PBEsol0 run on chalcopyrite AgInTe2 finished: calculated bandgap = 1.4 eV; vs measured: band gap 1.04 eV
revM11 run on Cs2Cu2ZrTe4 in C222, -2.25% biaxial strain in the (001) plane, other dimensions held finished: calculated bandgap = 6.2 eV
rev-vdW-DF2 run on V2Pt3S5Se5 in P3m1 finished: calculated bandgap = 0.0 eV
HSE run on Cu2ZnSnSe2Te2 in P1, P1 order with 67% unlike pairs finished: calculated bandgap = 0.7 eV
HSE run on Hg2ZnSeTe2 in P3m1, at 6 GPa finished: calculated bandgap = 0.3 eV
GGA-PBEsol run on PtI2Br in C2/c, +2% biaxial strain in the (001) plane, other dimensions held finished: calculated bandgap = 0.2 eV
HSE run on GeO2 in Pa-3 finished: calculated bandgap = 3.2 eV; vs measured: GeO2 (rutile, P42/mnm): band gap 4.6 eV (single crystal, spectroscopic ellipsometry)
r²SCAN run on SO2 in Aea2, +0.8% uniaxial strain along [100] finished: calculated bandgap = 3.2 eV
rVV10 run on NbMo4PtAl2 in Pm finished: calculated bandgap = 0.0 eV
r²SCAN run on Nb2PtNi in P21/m finished: calculated bandgap = 0.0 eV
HSE run on Sr4CaO5 in I4/m finished: calculated bandgap = 4.9 eV
BLYP run on tetragonal TlSe finished: calculated bandgap = 0.4 eV; vs measured: band gap 0.73 eV (tetragonal, single crystal, indirect, optical absorption)